{"compound": "L12 ScGa₃", "method": "GGA-PBEsol", "V/N [Å³/atom]": 17, "measured": "volume 17.17 Å³/atom (diffraction)"}
{"compound": "orthorhombic-I hafnium oxide", "method": "GGA-PBEsol", "V/N [Å³/atom]": 11, "measured": "volume 11.04 Å³/atom (diffraction)"}
{"compound": "CaPbHfTiO6", "space_group": "I-4", "method": "LDA", "V/N [Å³/atom]": 12}
{"compound": "ScGaO₃", "space_group": "I4/mcm", "method": "PET-OMat-S (machine-learned potential)", "V/N [Å³/atom]": 11}
{"compound": "SiTa", "space_group": "I4̄m2", "method": "GGA-PBEsol", "V/N [Å³/atom]": 16}
{"compound": "Au₄NCl", "space_group": "I4̄m2", "method": "r²SCAN", "V/N [Å³/atom]": 19}
{"compound": "HgZn₂S₂Se", "space_group": "Imm2", "method": "Stillinger-Weber (force field)", "V/N [Å³/atom]": 22}
{"compound": "ZrSiC₂", "space_group": "P3m1", "method": "GGA-PBEsol", "V/N [Å³/atom]": 13}
{"compound": "MoNi3", "space_group": "Pmmn", "method": "RPBE", "V/N [Å³/atom]": 12, "measured": "volume 11.90 Å³/atom (diffraction)"}
{"compound": "TiSi₂C₃", "space_group": "P3m1", "method": "LDA", "V/N [Å³/atom]": 11}
{"compound": "Ni (nickel)", "method": "GGA-PBE", "V/N [Å³/atom]": 11, "measured": "volume 10.94 Å³/atom (293 K, diffraction)"}
{"compound": "La₂ScAlO₆", "space_group": "C2/m", "system": "ε_biax = +3% in the (100) plane", "method": "MACE-MPA-0 (machine-learned potential)", "V/N [Å³/atom]": 13}
{"compound": "InN (indium nitride)", "space_group": "F4̄3m", "method": "rev-vdW-DF2", "V/N [Å³/atom]": 16, "measured": "InN (P63mc): volume 15.39 Å³/atom (diffraction)"}
{"compound": "rock-salt ScN", "space_group": "Fm-3m", "system": "-2.4% uniaxial strain along [110]", "method": "GGA-PBE", "V/N [Å³/atom]": 11, "measured": "unstrained ScN (Fm-3m): volume 10.94 Å³/atom (diffraction)"}
{"compound": "Ni₄TiGeO₈", "space_group": "F4̄3m", "system": "ε_biax = +0.75% in the (111) plane", "method": "PET-OMat-S (machine-learned potential)", "V/N [Å³/atom]": 11}
{"compound": "PbCdSeTe", "space_group": "R3m", "system": "-1.6% strain applied along the [0001] axis", "method": "PET-OMat-S (machine-learned potential)", "V/N [Å³/atom]": 29}
{"compound": "Co₂Pt₃PdSi₃", "space_group": "Amm2", "system": "+0.75% strain applied along the [100] axis", "method": "PET-OMat-S (machine-learned potential)", "V/N [Å³/atom]": 14}
{"compound": "Fe₂PtNi", "space_group": "Pmmm", "method": "GGA-PBEsol", "V/N [Å³/atom]": 12}
{"compound": "SiO2", "space_group": "P3121", "system": "+2.4% biaxial strain in the (0001) plane", "method": "PET-OMAD-S (machine-learned potential)", "V/N [Å³/atom]": 13, "measured": "unstrained SiO2 (P3221): volume 12.54 Å³/atom (diffraction)"}
{"compound": "WMoP₂I₂", "space_group": "P6̄m2", "method": "LDA", "V/N [Å³/atom]": 20}
{"compound": "ordered InAs₀.₅Sb₀.₅", "space_group": "P4̄m2", "system": "under an applied pressure of 3 GPa", "method": "GGA-PBE", "V/N [Å³/atom]": 31}
{"compound": "rock-salt CaS", "space_group": "Fm-3m", "system": "+0.75% biaxial strain in the (001) plane", "method": "PBE+D3", "V/N [Å³/atom]": 23, "measured": "unstrained CaS (Fm-3m): volume 23.03 Å³/atom (diffraction)"}
{"compound": "ordered Sn₀.₃₇₅Ge₀.₃₇₅Si₀.₂₅", "space_group": "P3m1", "system": "ε_biax = +1% in the (112̄0) plane", "method": "GFN1-xTB (tight binding)", "V/N [Å³/atom]": 27}
{"compound": "Cs₂PtI₆ (cesium platinum iodide)", "space_group": "Fm3̄m", "system": "ε_biax = -1.2% in the (001) plane", "method": "GGA-PBEsol", "V/N [Å³/atom]": 39, "measured": "unstrained Cs2PtI6 (Fm-3m): volume 40.73 Å³/atom (diffraction)"}